Calculated properties

compound  symmetry  functional  remark  compression modulus [GPa]  experiment
AlCoTa  Imma  GGA-PBEsol  -  211  -
HfAg2I6  R-3  rVV10  -  21  -
InSiTe2S  C2  HSE06+D3(BJ)  -  36  -
LaAsO4  I4_1/a  GGA-PBEsol  -  137  -
GeHf2Te3  P-3m1  GGA-PBEsol  -  54  -
Sc6SbAs3Se2  C2  GGA-PBEsol  -  87  -
BaMnAs  P4/nmm  HSE  doubtful: it relaxed to a cell whose proportions differ from the given one's by over 8%  25  -
Ag2MgGeS4  I-4  PET-MAD-S 1.6 (machine-learned potential)  -  55  -
SnGa2CdO6  P-3m1  rVV10  -  99  -
ScLaO3  P-6m2  SOGGA  -  117  -
Zn4MgSe2Te3  R3m  GGA-PBEsol  -  52  -
InAl2P2Sb  Cm  LDA  -  72  -
Zn3Pd2  R-3m  GGA-PBEsol  -  144  -
WC-type MoN  P-6m2  r²SCAN  -  370  MoN (hexagonal delta, P63mc): bulk modulus 335 GPa (powder, synchrotron XRD in diamond-anvil cell)
GaCsSe2  C2  GGA-PBEsol  -  12  -
In2MgCu2Se5  Cm  GGA-PBEsol  -  59  -
AuAgTe2  C2/m  GGA-PBEsol  -  41  -
TaAgCo4  F-43m  PET-OMat-S (machine-learned potential)  -  179  -
RuTiSi  Pnma  r²SCAN  -  202  -
Al2GaAsSb2  P3m1  PET-OMat-S (machine-learned potential)  -  51  -
Ga2In2Se3Te  Cm  rVV10  -  29  -
In2AlAs3  P-3m1  GGA-PBEsol  -  76  -
V2Nb2Ta  Cmcm  GGA-PBEsol  -  190  -
Au5Sr  F-43m  PET-OMAD-S (machine-learned potential)  -  111  -
Ni2Sc2Si  Immm  SevenNet-l3i5 (machine-learned potential)  -  138  -
Pt7Mn  Fm-3m  HSE  not the ground state  247  -
Ga2Ni4LaY  P-6m2  GGA-PBEsol  -  95  -
delta′-NbN  P63/mmc  PET-OMAD-S (machine-learned potential)  -  294  NbN (hexagonal epsilon-NbN, P63/mmc): bulk modulus 360 GPa (powder, synchrotron XRD in diamond-anvil cell)
AlZr4B7  P-6m2  GGA-PBEsol  -  218  -
La2CuGeAl6  P4mm  GGA-PBEsol  -  81  -
CuZr2As3  P-4m2  HSE  -  120  -
Al5InAs3Sb3  P3m1  GGA-PBEsol  -  59  -